With Tersoff (force field), we obtain for SiGe in P-6m2, #187 (+2.4% biaxial strain parallel to (10-10)) (remark: without LO-TO splitting) a highest phonon wavenumber at q = 0 (without LO–TO splitting) of 493 cm^-1. Experiment gives Si0.5Ge0.5 (diamond-type random alloy, Fd-3m) a highest zone-centre phonon of 490 cm⁻¹ (film, 300 K, Raman scattering).

Calculations on AuCdSb in F-43m with PET-OMat-S (machine-learned potential) (remark: without LO-TO splitting) yield a highest phonon wavenumber at q = 0 (without LO–TO splitting) of 95 cm^-1.

Calculations on LiTlF4 in R-3m, #166 with SevenNet-0 (machine-learned potential) (remark: without LO-TO splitting) yield a highest phonon wavenumber at q = 0 (without LO–TO splitting) of 437 cm^-1.

Calculations on TaW2 in Fmmm (+2.4% biaxial strain in the (001) plane) with DFT-PBE (remark: without LO-TO splitting) yield a highest phonon wavenumber at q = 0 (without LO–TO splitting) of 188 cm^-1.

Calculations on Li2GaAlO4 in Pc, #7 with MACE-MPA-0+D3(BJ) (machine-learned potential) (remark: without LO-TO splitting) yield a highest phonon wavenumber at q = 0 (without LO–TO splitting) of 771 cm^-1.

With DFT (LDA), we obtain for Al3NPAs in P3m1 (remark: without LO-TO splitting) a highest phonon wavenumber at q = 0 (without LO–TO splitting) of 676 cm^-1.

Calculations on LiAg in Pm-3m, #221 (with the lattice vectors of ScAg) with DFT-PBEsol (remark: without LO-TO splitting) yield a highest phonon wavenumber at q = 0 (without LO–TO splitting) of 227 cm^-1.

With PET-OMat-S (machine-learned potential), we obtain for BaMnAsBi in I-4m2 (on the lattice of BaMnSbBi) (remark: without LO-TO splitting) a highest phonon wavenumber at q = 0 (without LO–TO splitting) of 184 cm^-1.

With PET-OMAD-S (machine-learned potential), we obtain for TaP in I41md, #109 (shear strain of +2.25% between the [100] and [001] directions) (remark: without LO-TO splitting) a highest phonon wavenumber at q = 0 (without LO–TO splitting) of 397 cm^-1. Measurements on unstrained TaP (I41md) find a highest zone-centre phonon of 411 cm⁻¹ (single crystal, Raman at room temperature).

With PET-MAD-S 1.6 (machine-learned potential), we obtain for RuNbN2 in P4/mmm, #123 (at a pressure of 9 GPa) (remark: without LO-TO splitting) a highest phonon wavenumber at q = 0 (without LO–TO splitting) of 450 cm^-1.

Calculations on VN in F-43m with DFT-PBE (remark: without LO-TO splitting) yield a highest phonon wavenumber at q = 0 (without LO–TO splitting) of 525 cm^-1.

Calculations on BaTe2 in I4/mcm, #140 with DFT-PBEsol (remark: without LO-TO splitting) yield a highest phonon wavenumber at q = 0 (without LO–TO splitting) of 173 cm^-1.

With DFT (r2SCAN), we obtain for WC-type NbN (remark: without LO-TO splitting) a highest phonon wavenumber at q = 0 (without LO–TO splitting) of 534 cm^-1.

With PET-OMat-S+D3(BJ) (machine-learned potential), we obtain for Cs5SrCaP3 in I-4m2, #119 (remark: without LO-TO splitting) a highest phonon wavenumber at q = 0 (without LO–TO splitting) of 212 cm^-1.

Calculations on L10 PtPd with DFT-PBEsol (remark: without LO-TO splitting) yield a highest phonon wavenumber at q = 0 (without LO–TO splitting) of 215 cm^-1.

With PET-OMAD-S (machine-learned potential), we obtain for BaSrPd4P4 in C2/m (remark: without LO-TO splitting) a highest phonon wavenumber at q = 0 (without LO–TO splitting) of 340 cm^-1.

With DFT (r2SCAN), we obtain for damiaoite (PtIn2) (-2% biaxial strain parallel to (001)) (remark: without LO-TO splitting) a highest phonon wavenumber at q = 0 (without LO–TO splitting) of 147 cm^-1.

With DFT-PBE, we obtain for AgCuCl2 in P3m1, #156 (-1.2% biaxial strain parallel to (0001)) (remark: without LO-TO splitting) a highest phonon wavenumber at q = 0 (without LO–TO splitting) of 244 cm^-1.

Calculations on ZrN in P63/mmc, #194 (+1.6% biaxial strain parallel to (0001), zero out-of-plane strain) with DFT-PBEsol (remark: without LO-TO splitting) yield a highest phonon wavenumber at q = 0 (without LO–TO splitting) of 624 cm^-1.

Calculations on LiCdF3 in Pm-3m with DFT (LDA) (remark: without LO-TO splitting) yield a highest phonon wavenumber at q = 0 (without LO–TO splitting) of 538 cm^-1.

Calculations on IrTe2 in Pnnm, #58 with DFT-PBE (remark: without LO-TO splitting) yield a highest phonon wavenumber at q = 0 (without LO–TO splitting) of 188 cm^-1.

Calculations on GaAlSb2 in P-4m2 with PET-OMat-S (machine-learned potential) (remark: without LO-TO splitting) yield a highest phonon wavenumber at q = 0 (without LO–TO splitting) of 319 cm^-1.

Calculations on HgMg3S2Se2 in Cmm2, #35 with AM05 (remark: without LO-TO splitting) yield a highest phonon wavenumber at q = 0 (without LO–TO splitting) of 327 cm^-1.

Calculations on In2GaSb3 in Imm2, #44 with DFT-PBEsol (remark: without LO-TO splitting) yield a highest phonon wavenumber at q = 0 (without LO–TO splitting) of 204 cm^-1.